DFT results

formula & symmetry & system & method & remark & result & experimental value \\
\hline
In$_3$P$_2$As & Imm2, no. 44 & - & HSE06 & - & computed band gap 1.1 eV & - \\
BaZnGa$_2$Al & I$\bar{4}$m2, no. 119 & -2% uniaxial deformation along [001] & r2SCAN+SOC & - & density of states within about 0.2 eV of the Fermi level 0.337 states/eV per atom; energy relative to the unstrained cell 1.861 meV/atom; uniaxial stress, positive in tension -1.415 GPa & - \\
ordered MgPbS$_{0.5}$Se$_{1.5}$ & P3m1, no. 156 & - & HSE06 & - & energy of formation -0.9 eV per atom & - \\
GaAl$_5$SbAs$_5$ & P3m1, no. 156 & - & WC & - & volume 24 Å³ per atom & - \\
Ba$_2$N$_2$Cl & C2/c, no. 15 & - & PBEsol & - & volume 23 Å³ per atom & - \\
CdI2-type HfS$_2$ & - & at a pressure of 4 GPa & r2SCAN+D3(BJ) & - & lowest optical phonon at the zone centre (negative if imaginary) 170.8 cm⁻¹ & - \\
ordered Ca$_2$SnSe$_{0.5}$S$_{3.5}$ & Pm, no. 6 & - & PBEsol & - & lowest optical phonon at the zone centre (negative if imaginary) 57.70 cm⁻¹ & - \\
RbCa$_2$TaO$_5$ & Immm, no. 71 & - & PBEsol & - & bulk modulus 118 GPa & - \\
TiRuRhGe & F-43m & - & WC & - & density of states within about 0.2 eV of the Fermi level 1.265 states/eV per atom; mean Fermi velocity 1.837 10⁵ m/s & - \\
KTlPb$_2$Cl$_6$ & R3, no. 146 & under biaxial strain of +3% in the (10$\bar{1}$0) plane & DD-RSH-CAM & - & computed band gap 4.9 eV & - \\
Ba$_3$Ca$_2$Bi$_2$O$_2$ & P$\bar{4}$m2, no. 115 & - & MACE-MPA-0 (machine-learned potential) & - & lowest optical phonon at the zone centre (negative if imaginary) -172.5 cm⁻¹ & - \\
Bf-TiB & - & - & AM05 & - & computed band gap 0.0 eV & TiB (Pnma): band gap 0 eV (a metal, no gap) \\
LiInSe$_2$ & I4$_1$/amd, no. 141 & - & SevenNet-l3i5 (machine-learned potential) & - & energy of formation -0.8 eV per atom & - \\
Rb$_3$Bi$_3$Te$_2$SSe$_3$ & Cm, no. 8 & - & r2SCAN+rVV10 & - & computed smallest direct gap 1.495 eV & - \\
chalcostibite CuSbS$_2$ & Pnma, no. 62 & -0.8% uniaxial deformation along [010] & r2SCAN & - & volume 21 Å³ per atom & unstrained CuSbS2 (Pnma): volume 20.70 Å³/atom (diffraction) \\
Ni2RuFeY4 & I4/mmm & -2.25% biaxial strain parallel to (110) & PBEsol & - & computed band gap 0.0 eV & - \\
CaAg$_3$Ga$_2$ & Cmmm, no. 65 & - & PBEsol & - & density of states within about 0.4 eV of the Fermi level 0.358 states/eV per atom & - \\
HfPdGe$_2$ & P4/mmm, no. 123 & - & N12 & - & energy of formation -0.6 eV per atom & - \\
MgLu3O & Pm-3m & - & MACE-MPA-0 (machine-learned potential) & - & bulk modulus 81 GPa & - \\
TaAu & P4/mmm, no. 123 & - & r2SCAN & - & resistivity times mean free path, ρλ (in the basal plane) 6.400 10⁻¹⁶ Ω m²; resistivity times mean free path, ρλ (along c) 14.73 10⁻¹⁶ Ω m² & - \\
HfZr$_2$S$_6$ & P$\bar{3}$1m, no. 162 & - & r2SCAN+D3(BJ) & without LO-TO splitting & top optical phonon 329 cm⁻¹ & - \\
MgGeP2 & P-4m2 & -1.5% uniaxial strain along [100], other dimensions held & PET-OMat-S (machine-learned potential) & - & lowest optical phonon at the zone centre (negative if imaginary) 98.79 cm⁻¹ & - \\
Sc4Se3STe2 & C2 & - & HISS & - & lowest optical phonon at the zone centre (negative if imaginary) 27.54 cm⁻¹ & - \\
TiTaNbC$_3$ & P4mm, no. 99 & - & HSE06 & - & computed band gap 0.0 eV & - \\
VPt & Pm$\bar{3}$m, no. 221 & in the unit cell of VRu & rSCAN & - & net moment 1.2 μB per atom & - \\
ZrAgGe$_2$ & P4/nmm, no. 129 & - & r2SCAN & - & density 7.915 g/cm³; mean distance to the nearest neighbour 2.759 Å; lattice constant a 3.861 Å; lattice constant c 9.690 Å; mean distance from the Ag site to its 8 nearest neighbours 2.742 Å & - \\
CsHg$_2$InSe$_4$ & I222, no. 23 & - & vdW-DF3-opt2 & - & volume 33 Å³ per atom & - \\
LaAg2Al3 & P6/mmm & - & r2SCAN+rVV10 & - & density of states within about 0.2 eV of the Fermi level 0.261 states/eV per atom & - \\
Sc$_2$HfN$_3$ & P$\bar{3}$m1, no. 164 & - & WC & doubtful: it includes the strain energy of another functional's geometry & energy of formation -2.3 eV per atom & - \\
ordered LiCaBr$_{1.5}$Cl$_{1.5}$ & P1, no. 1 & - & HSE06 & - & energy of formation -2.2 eV per atom & - \\
ordered Cd$_{0.5}$Hg$_{0.25}$Zn$_{0.25}$Se & Cm, no. 8 & - & Stillinger-Weber (force field) & without LO-TO splitting & top optical phonon 304 cm⁻¹ & - \\
TiNbAlC & P$\bar{3}$m1, no. 164 & - & optB86b-vdW & - & density of states within about 0.2 eV of the Fermi level 0.311 states/eV per atom & - \\